Sr3Ge2As4 (P21/c): calculated and measured properties

Volume. Calculations give 27.6 Å³/atom with PET-MAD-S 1.6 (machine-learned potential), 27.15 Å³/atom with r2SCAN+rVV10 and 26.87 Å³/atom with DFT (PBEsol). In the lab it is 27.21 Å³/atom (diffraction).